Computed values

When rhombohedral AgBiP2Se6 (space group No. 148) is calculated with an optimally tuned hybrid with spin-orbit coupling, the theoretical E_gap is 1.79 eV. As measured, AgBiP2Se6 (R-3) has a band gap of 1.44 eV (single crystal, optical transmission). When CuIn2Se4 (space group I-4) is calculated with r2SCAN+rVV10, the theoretical E_gap is 0.00 eV. We ran HSE06 on rhombohedral Mg3HgTe4 (space group No. 160) and found that its theoretical E_gap is 1.49 eV. We ran r2SCAN+rVV10 on monoclinic As2P3Se9 (space group No. 14) and found that its theoretical E_gap is 1.74 eV. We ran DD-r2SCANH with spin-orbit coupling on BaGe4O9 (space group P321) and found that its theoretical E_gap is 6.92 eV. We ran HSE06 on cubic LaPdBi (space group No. 216) and found that its theoretical E_gap is 0.47 eV. Measurements on it find a band gap of 0.05 eV (polycrystal, Arrhenius slope of high-temperature resistivity). We ran r2SCAN+rVV10 on monoclinic Sc2(SO4)2(SeO4) (space group No. 7) and found that its theoretical E_gap is 4.75 eV. When ZrO2 (space group Pca21) is calculated with r2SCAN, the theoretical E_gap is 4.38 eV. In experiments on ZrO2 (phase not stated), the band gap is 5.8 eV (indirect). We ran HSE06 on monoclinic Na2Al2(PO4)2(SO4) (space group No. 9) and found that its theoretical E_gap is 7.30 eV. We ran HSE06 on orthorhombic KCuTiSe3 (space group No. 63) and found that its theoretical E_gap is 0.21 eV. We ran r2SCAN on triclinic Zr6ZnO (space group No. 2) and found that its theoretical E_gap is 0.00 eV. When Zr4C3 (space group C2/m) is calculated with r2SCAN, the theoretical E_gap is 0.00 eV. We ran r2SCANh on orthorhombic CuGePS (space group No. 29) and found that its theoretical E_gap is 1.23 eV. We ran r2SCAN+U on monoclinic Cu2CoSiO5 (space group No. 4) and found that its theoretical E_gap is 1.49 eV. We ran HSE06 on rhombohedral YCu3Se3 (space group No. 148) and found that its theoretical E_gap is 1.96 eV. Experimentally, YCu3Se3 (trigonal, P-3) has a band gap of 0.88 eV (thermal gap from conductivity). When cubic Si(CN2)2 (silicon dicarbodiimide) (space group No. 224) is calculated with HSE06, the theoretical E_gap is 5.57 eV. When rhombohedral Hf4BN3 (space group No. 166) is calculated with r2SCAN, the theoretical E_gap is 0.00 eV. We ran HSE06 on orthorhombic Sc2CuSe (space group No. 63) and found that its theoretical E_gap is 0.00 eV. When monoclinic Ca4SmO(BO3)3 (samarium calcium oxyborate) (space group No. 8) is calculated with HSE06 (remark: 4f levels left out), the theoretical E_gap is 6.24 eV. When monoclinic TlUO2(HSeO3)(SeO3) (space group No. 14) is calculated with HSE06, the theoretical E_gap is 3.86 eV. We ran r2SCAN on La4SnTe3 (space group P2/c) and found that its theoretical E_gap is 0.00 eV. When ThMn2Co3 (space group P6/mmm) is calculated with r2SCAN, the theoretical E_gap is 0.00 eV. When cubic Zr3AlC4 (space group No. 221) is calculated with r2SCAN, the theoretical E_gap is 0.00 eV. We ran HSE06 on tetragonal BeCdSi2P4 (space group No. 82) and found that its theoretical E_gap is 2.05 eV. We ran HSE06 on rhombohedral SnSb2Te4 (space group No. 166) and found that its theoretical E_gap is 0.29 eV. When chalcopyrite ZnSiAs2 (space group I-42d) is calculated with DD-RSH-CAM with spin-orbit coupling, the theoretical E_gap is 1.70 eV. Experiment gives it a band gap of 1.7 eV. When rhombohedral In2S3 (indium(III) sulfide) (space group No. 167) is calculated with DD-r2SCANH with spin-orbit coupling, the theoretical E_gap is 1.79 eV. As measured, In2S3 (β, I41/amd) has a band gap of 2.1 eV (indirect). We ran HSE06+D3 on monoclinic Hg2Ge2AsP3 (space group No. 5) and found that its theoretical E_gap is 0.79 eV. When RhV2Se4 (space group C2/m) is calculated with r2SCAN, the theoretical E_gap is 0.00 eV. When orthorhombic LaBO3 (lanthanum borate) (space group No. 62) is calculated with HSE06, the theoretical E_gap is 6.67 eV. When tetragonal Mg5Ag3 (space group No. 140) is calculated with r2SCAN, the theoretical E_gap is 0.00 eV. We ran r2SCAN on orthorhombic Sc2InAl2 (space group No. 65) and found that its theoretical E_gap is 0.00 eV.